formula & space group & functional & remark & calculated band gap [eV] & experiment \\
\hline
CsCrTeO6 & P312 & HSE06 & - & 2.67 & - \\
Rb₂CeCl₄F₂ & C2/m, monoclinic & HSE06 & - & 3.26 & - \\
HfTiS₄ & C2/m, monoclinic & HSE06 & - & 1.14 & - \\
Mn₆Ge₂N & P4̄m2, tetragonal & r2SCAN & - & 0.00 & - \\
CsCuH₂F₈ & C2/m, monoclinic & HSE06 & - & 2.65 & - \\
Li₄Mn₃Fe₃Sb₂O₁₆ & P1, triclinic & r2SCAN+U & - & 1.19 & - \\
Na₃NbBr₇ & Cm, monoclinic & HSE06 & - & 1.54 & - \\
CuInSeS & R3m, rhombohedral & HSE06 & - & 0.00 & CuInSeS (alloy, I-42d): band gap = 1.2 eV \\
Sr₂Ag₄In₃Sn & P4̄m2, tetragonal & r2SCAN & - & 0.00 & - \\
TaIrSi & Pnma, orthorhombic & HSE06 & - & 0.00 & - \\
Sc3CuO & Cmcm & r2SCAN & - & 0.00 & - \\
Cs₃SbO₃ & P2₁3, cubic & r2SCAN+rVV10 & - & 3.55 & - \\
SrAl₂TeO₆ & C2/c, monoclinic & HSE06 & - & 4.71 & - \\
Na₃GaCr₂S₆ & C2/m, monoclinic & r2SCAN & - & 2.18 & - \\
In₂Ti₂O₇ & C2/m, monoclinic & r2SCAN & - & 3.80 & - \\
HgCd₄Se₅ & P3m1, trigonal & HSE06 & - & 0.94 & - \\
MgV(CO3)2 & R-3 & HSE06 & - & 4.02 & - \\
rhombohedral CaUO₄ & - & HSE06 & - & 3.80 & - \\
GaAl₃P₄ & P4̄3m, cubic & GW (G₀W₀@r2SCAN) & - & 2.60 & - \\
Bi₆O₇Cl₃F & Pnma, orthorhombic & HSE06 & - & 3.92 & - \\
K₂YbHgF₆ & C2, monoclinic & HSE06 & - & 0.92 & - \\
RbAgC₂ & P4/mmm, tetragonal & HSE06 & - & 3.61 & - \\
Li2CaMg2Si2 & R-3m & HSE06 & - & 0.16 & - \\
In₂Sn₂S₅ & C2/m, monoclinic & HSE06 & - & 0.61 & - \\
In₃SnBi & P2₁/m, monoclinic & r2SCAN+rVV10 & - & 0.00 & - \\
Nd₄B₄O₁₁F₂ & C2/c, monoclinic & HSE06 & 4f levels left out & 6.84 & - \\
Ba₂Ca₆Ir & Fm3̄m, cubic & r2SCAN & - & 0.00 & - \\
NaBaSbS3 & P21/c & HSE06 & - & 2.74 & - \\
InIBr₂ & P1̄, triclinic & HSE06 & - & 2.88 & - \\
AcScO₂Se & P4mm, tetragonal & HSE06 & - & 3.71 & - \\
Na₂AuSb & Cmcm, orthorhombic & HSE06 & - & 0.66 & - \\
Cs₃Ag₂PuBr₉ & P3̄m1, trigonal & HSE06 & - & 0.00 & - \\